We ran M05-2X on Tl2HSeBr (space group P21/m) (+2.4% biaxial strain in the (001) plane, other dimensions held) and found that its calculated smallest direct gap is 4.527 eV.

We ran optB88-vdW on monoclinic Cl2Sn (space group C2/m) and found that its calculated smallest direct gap is 2.432 eV. In experiments on Cl2Sn (Pnma), the band gap is 3.9 eV (300 K, diffuse reflectance).

We ran B3PW91 on beta-HfMo2O8 (under biaxial strain of -1% in the (001) plane) and found that its calculated smallest direct gap is 4.746 eV.

When monoclinic AgO3P (space group C2/m) (keeping the AgAsO3 lattice) is calculated with hybrid DFT (HSE06), the calculated smallest direct gap is 2.229 eV.

We ran vdW-DF3-opt2 on orthorhombic ordered Cd0.5Mg0.5S0.75Se0.25 (space group Amm2) and found that its calculated smallest direct gap is 1.571 eV.

When InS (space group C2/m) is calculated with HSE06+D3(BJ), the calculated smallest direct gap is 1.495 eV. Measurements on InS (orthorhombic, Pnnm) find a smallest direct gap of 2.58 eV (single crystal, 10 K, optical absorption).

When trigonal HfO8W2 (space group P-3m1) (under biaxial strain of +0.8% in the (0001) plane) is calculated with HSE06+D3, the calculated smallest direct gap is 5.336 eV, the energy relative to the unstrained cell is 0.983 meV/atom and the mean in-plane stress, positive in tension is 1.104 GPa.

We ran hybrid DFT (HSE06) on orthorhombic O2Ti (space group Pna2_1) (+2% [010] uniaxial strain) and found that its calculated smallest direct gap is 4.931 eV. As measured, unstrained O2Ti (anatase, I41/amd) has a smallest direct gap of 3.5 eV.

We ran hybrid DFT (HSE06) on Sr4S3Se (space group Pm-3m) and found that its calculated smallest direct gap is 3.345 eV.

When tetragonal GeSe2 (space group I-42d) (under biaxial strain of -3% in the (110) plane) is calculated with r2SCAN+D3(BJ)-ATM, the calculated smallest direct gap is 2.279 eV. When unstrained GeSe2 (P21/c) is measured, the band gap is 2.5 eV (crystalline).

We ran M06-SX on BSi2P (space group I-42d) (at 8 GPa) and found that its calculated smallest direct gap is 0.777 eV.

When rhombohedral PbSSeSn (space group R3m) is calculated with PBE0-1/3, the calculated smallest direct gap is 1.036 eV.

When orthorhombic ordered Cd0.2Zn0.8Te (space group Imm2) is calculated with HISS, the calculated smallest direct gap is 2.393 eV.

When orthorhombic Bi2O5Si (space group Cmc2_1) is calculated with DD-r2SCANH, the calculated smallest direct gap is 4.817 eV.

We ran DFT (PBEsol) on trigonal PbS3Sr2 (space group P-3m1) and found that its calculated smallest direct gap is 1.938 eV.

When tetragonal Au2Cl3Na (space group I4/mmm) (keeping the NaAg2Cl3 lattice) is calculated with hybrid DFT (HSE06) (remark: doubtful), the calculated smallest direct gap is 2.450 eV.

We ran GW (G0W0@r2SCAN) on monoclinic Pb6S5Te (space group C2/m) and found that its calculated smallest direct gap is 0.893 eV.

When δ-GaSe (space group P63mc) (+1% uniaxial strain along [1-100]) is calculated with GLLB-SC, the calculated smallest direct gap is 1.643 eV. Experimentally, GaSe (P63mc) has a band gap of 3.0 eV (film, 2 layers, 77 K, scanning tunnelling spectroscopy).

When monoclinic O3SnTi (space group P2_1/m) (under biaxial strain of -2.4% in the (010) plane) is calculated with hybrid DFT (HSE06), the calculated smallest direct gap is 3.101 eV.

We ran DD-RSH-CAM on orthorhombic ordered Mg0.75Cd0.25O (space group Pmmm) and found that its calculated smallest direct gap is 5.994 eV.

We ran r2SCAN+D3(BJ) on orthorhombic BiSbTe3 (space group Pmn2_1) and found that its calculated smallest direct gap is 0.736 eV.

We ran M06-2X on Cd5HgSe4Te2 (space group P3m1) and found that its calculated smallest direct gap is 2.974 eV.

We ran WC on monoclinic Ag2BaS2SiTe2 (space group C2) (+2.4% biaxial strain in (001), no Poisson relaxation) and found that its calculated smallest direct gap is 1.020 eV.

We ran DFT (r2SCAN) on K2NiF4-type Ca2O4Si (space group I4/mmm) (+1.6% [110] uniaxial strain) and found that its calculated smallest direct gap is 5.699 eV.